DFT results

1. ordered WS$_{0.25}$Se$_{1.75}$ [Pm, no. 6], biaxially strained by +1% in the (001) plane: DFT (LDA) calculated band gap 0.80 eV
2. V3Te4 [P63/m]: DFT-PBE formation energy -0.30 eV per atom
3. intermetallic MnPdNi$_{6}$ [P4/mmm, no. 123]: PET-OMat-S (machine-learned potential) (remark: without LO-TO splitting) highest zone-center phonon 276 cm⁻¹
4. Sn$_{2}$HfGeSi$_{2}$N$_{8}$ [Cm, no. 8], under uniaxial strain of +1.6% in the [001] direction: HSE06@PBE calculated band gap 2.15 eV
5. CaMg2Sb2 [P-3m1]: HSE06@PBE calculated smallest direct gap 1.980 eV
6. kesterite-type CZTSe: DFT-PBEsol volume 22.7 Å³ per atom; vs observed: Cu2ZnSnSe4 (I-42m): volume 22.93 Å³/atom (diffraction)
7. ZrSi$_{2}$O$_{6}$ [C222, no. 21], under uniaxial strain of -2% in the [100] direction: DFT-PBE energy relative to the unstrained cell 2.209 meV/atom, uniaxial stress, positive in tension -1.891 GPa
8. TmNi2B2C [I4/mmm], +1.5% shear strain between [001] and [100]: DFT-PBE mean distance to the nearest neighbour 1.853 Å, shortest distance from Ni to its first shell of neighbours 2.082 Å, longest distance from Ni to its first shell of neighbours 2.091 Å
9. chromium manganese boride (CrMnB$_{8}$) [C2/m, no. 12], under uniaxial strain of +1.2% in the [100] direction: DFT-PBE magnetic moment 0.06 μB per atom
10. Al4TeSe2S, sheet: PBE0@PBE (remark: doubtful) ionization energy 6.10 eV
11. lithium strontium tantalum oxide (Li$_{2}$SrTa$_{2}$O$_{7}$) [I4/mmm, no. 139], under uniaxial strain of +1.5% in the [001] direction: DFT-PBE calculated smallest direct gap 2.640 eV; vs observed: Li2SrTa2O7 (Cmcm): optical gap 3.9 eV (roughly, at an unstated temperature, by diffuse reflectance, on a powder)
12. yttrium gallium nitride (Y$_{3}$GaN$_{4}$) [R$\bar{3}$m, no. 166]: AM05 volume 13.0 Å³ per atom
13. MgTiO$_{3}$ (magnesium metatitanate) [R3m, no. 160]: rigid-ion Morse (force field) volume 11.4 Å³ per atom; vs observed: MgTiO3 (R-3): volume 10.26 Å³/atom (diffraction)
14. β-Ge3N4 [P63/m], +2.4% uniaxial strain along [0001], other dimensions held: DFT-PBE mean distance to the nearest neighbour 1.862 Å, shortest distance from Ge to its first shell of neighbours 1.857 Å, longest distance from Ge to its first shell of neighbours 1.878 Å
15. titanium telluride (Ti$_{2}$Te$_{3}$) [P$\bar{3}$1c, no. 163]: PET-OMat-S (machine-learned potential) volume 25.6 Å³ per atom
16. cubic barium bismuthate [Fm$\bar{3}$m, no. 225]: MACE-MPA-0 (machine-learned potential) (remark: doubtful: this method may have relaxed the cell to another structure than the given one) volume 17.3 Å³ per atom; vs observed: volume 16.90 Å³/atom (diffraction)
17. intermetallic Ni$_{3}$In$_{2}$ [R$\bar{3}$m, no. 166]: DFT-PBE density of states within about 0.2 eV of the Fermi level 0.505 states/eV per atom
18. BaLaFe2O6 [Fm-3m]: DFT-r2SCAN magnetic moment 0.84 μB per atom
19. palladium nickel silicide (PdNi$_{3}$Si$_{4}$) [Pm, no. 6], under uniaxial strain of -0.5% in the [100] direction: GFN1-xTB (tight binding) (remark: doubtful: it relaxed to a cell whose proportions differ from the given one's by over 8%) energy relative to the unstrained cell 0.195 meV/atom, uniaxial stress, positive in tension -0.443 GPa
20. NiCu3 [R-3m], -2% biaxial strain in the (0001) plane: CHGNet 0.3.0 (machine-learned potential) energy relative to the unstrained cell 7.952 meV/atom, mean in-plane stress, positive in tension -5.724 GPa
21. WS$_{2}$ (tungsten disulphide) [P6$_{3}$/mmc, no. 194], under uniaxial strain of +3% in the [11$\bar{2}$0] direction, other dimensions fixed: PBE+D3(BJ) calculated smallest direct gap 1.634 eV; vs observed: unstrained WS2 (P63/mmc): smallest direct gap 1.98 eV (300 K, A exciton transition energy, exciton binding not added)
22. Sn2PtS3Se3 [Cm], +0.8% biaxial strain in the (001) plane: HSE06@PBE calculated band gap 1.55 eV
23. MoSTe, two-dimensional (2D) nanosheet: DFT-r2SCAN hole mass (harmonic mean over directions) 3.630 m_e
24. ordered PbZr$_{0.5}$Ti$_{0.5}$O$_{3}$ [P4/mmm, no. 123], P4/mmm before relaxation: DFT-r2SCAN hole mass (harmonic mean over directions) 0.470 m_e
25. intermetallic MnCo$_{7}$ [Cmm2, no. 35], under uniaxial strain of +1% in the [100] direction: MEAM (force field) volume 11.1 Å³ per atom
26. ordered Ga$_{0.75}$Al$_{0.25}$As [P3m1, no. 156]: DFT-PBE (remark: without LO-TO splitting) highest zone-center phonon 354 cm⁻¹
27. ordered Cd$_{0.5}$Zn$_{0.5}$S$_{0.5}$Se$_{0.5}$ [P3m1, no. 156], under uniaxial strain of -2.4% in the [0001] direction, other dimensions fixed: DFT-r2SCAN (remark: without LO-TO splitting) highest zone-center phonon 294 cm⁻¹
28. cobalt zirconium silicide (Co$_{2}$ZrSi$_{2}$) [I4/mmm, no. 139], biaxially strained by +2% in the (001) plane: DFT-PBEsol volume 13.5 Å³ per atom
29. Hf3N4 [I-43d], +1.6% biaxial strain in the (001) plane: SevenNet-l3i5 (machine-learned potential) volume 15.8 Å³ per atom
30. corundum-type Mg$_{4}$Ta$_{2}$O$_{9}$, biaxially strained by -1.2% in the (11$\bar{2}$0) plane: DFT-r2SCAN (remark: doubtful) hole mass (harmonic mean over directions) 1.295 m_e
31. intermetallic RuIn$_{3}$ [P4$_{2}$/mnm, no. 136], biaxially strained by +2.4% in the (001) plane: DFT-PBEsol volume 22.3 Å³ per atom
32. ordered Sn$_{0.1}$Si$_{0.4}$Ge$_{0.5}$ [I$\bar{4}$, no. 82], under uniaxial strain of +0.5% in the [001] direction: optB86b-vdW calculated smallest direct gap 1.080 eV